Formula	Space group	System	experiment	Theory	Result
tetragonal Ge3 Ir4 Sc1 Sr2	P-4m2	-	-	r2SCAN	density of states within about 0.4 eV of the Fermi level 0.434 states/eV per atom
monoclinic Ba1 Bi1 O4 Sb1	C2/m	-	-	rev-vdW-DF2	mean distance from Bi to its 4 nearest neighbours 2.217 Å; mean distance from Sb to its 4 nearest neighbours 2.120 Å
monoclinic Cu2 In2 S3 Se2 Zn1	Cm	-	-	PBEsol	transverse speed of sound in a polycrystal 2.235 km/s; elastic Debye temperature 267.6 K
L21 ScPd2Al	-	-	-	r2SCAN	density of states within about 0.4 eV of the Fermi level 0.479 states/eV per atom
monoclinic At2 Bi3 Li1 O4	C2	N incorporated on the O sublattice (N_O), 1 out of 12	-	r²SCAN+D3(BJ)-ATM	substitution energy 4.25 eV
hexagonal Cr1 P1 Ti1	P-62m	-	volume 12.96 Å³/atom (diffraction)	HSE06	volume 12.4 Å³ per atom
trigonal In3 Pt2	P-3m1	Tl incorporated on the In sublattice (Tl_In) (11-fold site), 1 out of 18	-	HSE06	substitution energy 0.95 eV
tetragonal Ge1 S2	P42/nmc	Zn incorporated on the Ge sublattice (Zn_Ge), 1 out of 8	undoped Ge1 S2 (phase not stated): band gap 3.4 eV	LDA	calculated widest gap near the Fermi level 0.864 eV; calculated gap between filled and empty levels 0.000 eV